[DFT-PBEsol] Pb3S2Se (space group P-3m1), +1.5% [11-20] uniaxial strain: mean atomic volume = 26.7 Å3/atom
[DFT-PBEsol] TiWCN (space group R3m): mean atomic volume = 9.9 Å3/atom
[PET-OMat-S+D3(BJ) (machine-learned potential)] ordered WS1.5Se0.5 (space group P3m1), P = 1.5 GPa: mean atomic volume = 17.7 Å3/atom
[DFT (LDA)] InGa2As2Sb (space group Imm2): mean atomic volume = 25.7 Å3/atom
[DFT-PBEsol] ordered CoGe0.25Si0.75 (space group R3), (0001) biaxial strain, ε = +2%: mean atomic volume = 11.2 Å3/atom
[r2SCAN+rVV10] ordered SnSSe0.5Te0.5 (space group P3m1): mean atomic volume = 26.0 Å3/atom
[MACE-MPA-0 (machine-learned potential)] CrFeAs2 (space group P-3m1) (remark: doubtful: it relaxed to a cell whose proportions differ from the given one's by over 8%): mean atomic volume = 15.1 Å3/atom
[DFT (LDA)] Au3AgIn (space group P3m1), (0001) biaxial strain, ε = +2%: mean atomic volume = 19.7 Å3/atom
[DFT-r2SCAN] Ti3IrSi4 (space group Pm), (001) biaxial strain, ε = +0.8%: mean atomic volume = 14.5 Å3/atom
[PET-MAD-S 1.6 (machine-learned potential)] cubic BaTiO3 (space group Pm-3m), +2% uniaxial strain along [111]: mean atomic volume = 12.9 Å3/atom; vs experiment: unstrained BaTiO3 (Pm-3m): volume = 13.61 Å³/atom (diffraction)
[MACE-MPA-0 (machine-learned potential)] CdZn5S3Se3 (space group P3m1): mean atomic volume = 23.0 Å3/atom
[DFT-PBEsol] Ta3SbN4O4 (space group Cm): mean atomic volume = 13.6 Å3/atom
[DFT-r2SCAN] CdHgTe2 (space group Cm), Cm order with 39% unlike pairs: mean atomic volume = 35.4 Å3/atom
[DFT-PBEsol] In5Ga2PAs6 (space group R3m), +1.5% biaxial strain in the (0001) plane: mean atomic volume = 26.8 Å3/atom
[PET-OMat-S (machine-learned potential)] O3-type NaCrS2 (space group R-3m): mean atomic volume = 18.1 Å3/atom; vs experiment: volume = 17.77 Å³/atom (300 K, diffraction)
[DFT-r2SCAN] Ga3N2P (space group P3m1): mean atomic volume = 14.1 Å3/atom